First-principles data

Compound; Space group; System; Method; Remark; Result; measured
CoNiB; Fmmm; (110) face, 5.3 Å film; PBEsol; -; "mean distance to the nearest neighbour 2.017 Å; distance between the film's outermost nuclei 4.611 Å; shortest distance between two atoms 1.986 Å"; -
WS2; -; neutral S-on-W antisite in a sheet, 36-atom cell; GFN1-xTB (tight binding); -; "theoretical widest gap near the Fermi level 0.688 eV; theoretical gap between filled and empty levels 0.600 eV"; -
Bi13O20; I23; neutral O vacancy (3-fold site), 33-atom cell, Bi-rich; PBE; -; formation energy 0.46 eV; -
BiSbSe2Te; R3m; sheet, 2 layers; RPBE+D3; -; cleavage energy 0.31 J/m²; -
CuAgBr2; P-4m2; -; PBE; doubtful: the cell and its end members may not have kept one structure; energy of mixing from AgBr and CuBr in the F-43m structure 6.116 meV/atom; -
Ni2InBi; Pmn2_1; (100) face, 6.0 Å film; r2SCAN; doubtful: it includes the strain energy of another functional's geometry; surface energy 0.95 J/m²; -
Pt3TeSe5; P31m; Ag_Pt, 1 in 9; PBE; doubtful: it includes the strain energy of another functional's geometry; substitution energy 1.27 eV; -
In4ScAlAs5N; P3m1; -; PET-MAD-S 1.6 (machine-learned potential); -; "shear modulus (Hill average) 14.58 GPa; Young's modulus (Hill average) 40.72 GPa; elastic constant C11 93.95 GPa; elastic constant C12 47.86 GPa; elastic constant C13 45.75 GPa; elastic constant C33 126.2 GPa"; -
CsCl-type LiHg; Pm-3m; -; PBEsol; -; formation energy -0.43 eV per atom; formation enthalpy = -20.8 kcal/mol
HgZnSeTe; R3m; (11-20) face, 6.5 Å film; HSE06; -; theoretical smallest direct gap 1.804 eV; -
Sc2Ge2Te5; P-3m1; I_Te (next to 6 Ge), 1 in 20; LDA; doubtful: it includes the strain energy of another functional's geometry; substitution energy 0.48 eV; -
pyrite CuS2; -; -; PBEsol; -; density of states within about 0.4 eV of the Fermi level 0.491 states/eV per atom; -
Sb2Se2Te; R3m; sheet, 1 layer; PBE0@PBE; -; theoretical band gap 1.61 eV; -
CuPt-ordered InGaSb2; -; Sn_Sb (next to 3 Ga and 1 In), 1 in 14; LDA; doubtful; density of states within about 0.4 eV of the Fermi level 0.155 states/eV per atom; -
Zr3WMo2N6; P1; neutral W_Mo (site 2 of 2), 36-atom cell, from the pure elements; r2SCAN; -; formation energy 0.60 eV; -
NbTaTi2O8; C2/m; -; PBE; doubtful: it includes the strain energy of another functional's geometry; energy of mixing from NbTi3O8 and NbTa3O8 in the C2/m structure -31.96 meV/atom; -
costibite (CoSbS); -; (100) face, 9.1 Å film; r2SCAN; -; theoretical band gap 0.00 eV; bulk CoSbS (Pbca): band gap = 0.69 eV (polycrystal, Arrhenius slope of the intrinsic resistivity above 700 K)
MnP-type IrSi; Pnma; (001) face, 6.3 Å film; PBEsol; -; surface energy 2.42 J/m²; -
CdCoCl4; C2/m; -; rev-vdW-DF2; -; "lattice constant a 11.58 Å; lattice constant b 3.659 Å; lattice constant c 6.482 Å; density 3.857 g/cm³; mean distance to the nearest neighbour 2.478 Å; β of the conventional cell 101.0 °"; -
CsAgF3; I4/mcm; (100) face, 9.5 Å film; WC; -; work function 6.34 eV; -
MgHf2O5; Cmcm; (010) face, 10.3 Å film; LAK; -; theoretical smallest direct gap 3.862 eV; -
LiAuSn2; P-3m1; -; r2SCAN; -; "density of states within about 0.2 eV of the Fermi level 0.334 states/eV per atom; mean Fermi velocity 10.41 10⁵ m/s"; -
rock-salt HfN; -; (001) face, 11.3 Å film; optB88-vdW; -; theoretical band gap 0.00 eV; bulk HfN (Fm-3m): band gap = 0 eV (a metal, no gap)
InGa6YN8; P-42m; Zn substituting for Ga (site 1 of 3), 1 in 12; PBEsol; doubtful; "net spin moment of the cell 0.333 μB; largest spin moment on one atom 0.028 μB"; -
InAlP2; P1; Pb_Al (site 4 of 4), 1 in 8; PET-OMat-S+D3(BJ) (machine-learned potential); -; substitution energy 2.18 eV; -
VTiTaC3; I4mm; (110) face, 6.5 Å film; PBEsol; -; surface energy 1.62 J/m²; -
Ni3Al4; C2/m; (001) surface, 6.2 Å film; PBEsol; -; surface energy 2.35 J/m²; -
MoTe2; P2_1/m; sheet, 2 layers; PBE+D3(BJ); -; work function 4.43 eV; MoTe2 (1T' (monoclinic), P21/m): work function = 4.5 eV (film, UPS)
K2Li2HfTiN4; I-42m; -; PBE; -; "density 3.760 g/cm³; mean distance to the nearest neighbour 2.175 Å; lattice constant a 5.183 Å; lattice constant c 12.31 Å; mean distance from Ti to its 4 nearest neighbours 1.973 Å; mean distance from Hf to its 4 nearest neighbours 2.092 Å"; -
Al2SeS; Pmn2_1; (100) face, 9.4 Å film; PBE; -; surface energy 0.57 J/m²; -
Ga2AlN3; Immm; Ti_Ga, 1 in 10; PBEsol; -; "lattice constant a 2.957 Å; lattice constant b 4.177 Å; lattice constant c 8.880 Å; mean distance from the doped site to its 6 nearest neighbours 2.109 Å; change in volume per atom 1.020 %"; -
rhombohedral graphite (C); -; sheet, 2 layers; rev-vdW-DF2; -; cleavage energy 0.38 J/m²; -